Computed values

Calculations on indium at the tin position (In(Sn)) (6-fold site) in hexagonal LaRh6Sn4 (#187) (25% In) with HISS yield a DOS near E_F (about ±0.4 eV) of 0.344 states/eV per atom.
Calculations on InGa2Al4P7 (Imm2) with DFT-r2SCAN yield a cell parameter a of 3.908 Å, a unit-cell parameter b of 3.911 Å and a c-axis length of 38.76 Å.
Calculations on tetragonal Fe3AlSi2 (#123) with DFT-HSE06 yield a calculated bandgap energy of 0.00 eV.
With DFT-PBEsol, we obtain for Sn substituting for Bi in Pt2BiTe3 (P-3m1) (1 in 6) a ΔE_sub of -0.21 eV.
Calculations on a (010)-oriented orthorhombic HgZn3STe3 surface (#38) (21.2 Å film) with DFT-PBEsol yield a surface energy per unit area of 0.35 J/m².
Calculations on bismuth at the tin position (Bi(Sn)) in cubic Ba2ZrSnO6 (#225) (1 in 4) with DFT-HSE06 (remark: doubtful: the run may have ended in a false, metastable or unconverged electronic or spin state) yield a calculated largest gap near E_F of 2.101 eV, a total spin magnetic moment of the cell of 0.000 μ_B and a maximum local spin moment of 0.000 μ_B. In experiments on undoped BaZr0.5Sn0.5O3 (alloy, Pm-3m), the band gap is 4.2 eV (UV-vis diffuse reflectance at room temperature).
With DFT-r2SCAN, we obtain for rhombohedral Ti3NbC2N2 (#160) a DOS near E_F (about ±0.2 eV) of 0.359 states/eV per atom.
With SevenNet-l3i5 (machine-learned potential), we obtain for monoclinic Co8Si3Ge (#6) a formation energy of -0.41 eV/atom.
With PBEsol+DMFT, we obtain for the (100) surface of BaCoAuP (P4/nmm) (5.7 Å film) a calculated bandgap energy of 0.00 eV.
With DFT-PBEsol, we obtain for a neutral silver antisite on the cobalt site (Ag(Co)) in tetragonal Co4AgSe8 (#119) (26-atom cell, from the pure elements) a formation energy of 1.59 eV.
Calculations on a sheet of CdAt2 (R-3m) (2 layers) with rVV10 yield an average electron effective mass of 0.15 m_e.
With DFT-PBEsol, we obtain for a (101) film of Mg2Pt4Pd2B (about 9 Å thick ({111} on the underlying cubic axes)) a cell parameter a of 5.630 Å, a unit-cell parameter b of 9.932 Å, a mean nearest-neighbour (NN) spacing of 2.229 Å and a thickness d from the bottommost to the topmost atom of 7.099 Å.
With DFT-PBEsol, we obtain for a neutral Ga interstitial in In3GaN4 (Cm) (32-atom cell, from the pure elements) a formation energy of 4.21 eV.
With mBEEF, we obtain for a (101)-oriented tetragonal TiNb2Ga4 surface (#139) (12.6 Å film) a DOS near E_F (about ±0.2 eV) of 0.506 states/eV per atom.
With DFT-PBEsol, we obtain for orthorhombic Rh5Ge3 (#55) a cell volume per atom of 13.9 Å³/atom.
With DFT-PBEsol, we obtain for a neutral missing aluminum atom (v(Al)) (next to 2 As and 2 P) in orthorhombic Al4PAs2Sb (#38) (32-atom cell, from the pure elements) a formation energy of 3.86 eV.
Calculations on the (11-20) surface of Au5CuSn6 (P-31m) (3.7 Å film) with DFT-r2SCAN yield a surface energy per unit area of 0.53 J/m².
With DFT-HSE06, we obtain for a (100)-oriented monoclinic ZrTi4Ir surface (#12) (12.1 Å film) a DOS near E_F (about ±0.2 eV) of 0.498 states/eV per atom.
With DFT (LDA), we obtain for germanium at the silver position (Ge(Ag)) in delafossite silver aluminate (#166) (25% Ge) a calculated largest gap near E_F of 0.600 eV and a calculated HOMO-LUMO gap of 0.000 eV. Measurements on undoped AgAlO2 (R-3m) find an optical gap of 3.6 eV (powder, diffuse reflectance).
Calculations on zirconium at the tungsten position (Zr(W)) (site 3 of 3) in trigonal Nb4W3C3N4 (#156) (8.33% Zr) with DFT-r2SCAN yield a DOS near E_F (about ±0.4 eV) of 0.214 states/eV per atom.
With DFT-r2SCAN, we obtain for a (110)-oriented full-Heusler HfNi2Sn surface (6.6 Å film) an E_vac − E_F of 4.24 eV.
Calculations on the (100) surface of CrP2 (C2/m) (14.1 Å film) with OFR2 (remark: doubtful: it includes the strain energy of another functional's geometry) yield a surface energy per unit area of 1.53 J/m².
Calculations on monoclinic Rh2Co8Pt (#12) with DFT-r2SCAN yield a mean nearest-neighbour (NN) distance of rhodium for a coordination number of 12 of 2.585 Å.
With vdW-DF3-opt2, we obtain for the (001) facet of cubic Cr (chromium) (#223) (6.2 Å film) a calculated bandgap energy of 0.00 eV. Measurements on bulk Cr (bcc, Im-3m) find a band gap of 0 eV (a metal, no gap).